Computed values

formula & space group & theory & remark & maximum zone-center phonon frequency (no LO-TO splitting) [cm^-1] & expt. \\
\hline
RuNiSi2 & P21 & MACE-MPA-0 (machine-learned potential) & without LO-TO splitting & 373 & - \\
AlN & Fm-3m & PBE & without LO-TO splitting & 449 & AlN (F-43m): highest zone-centre phonon = 646 cm⁻¹ (film, infrared spectroscopic ellipsometry) \\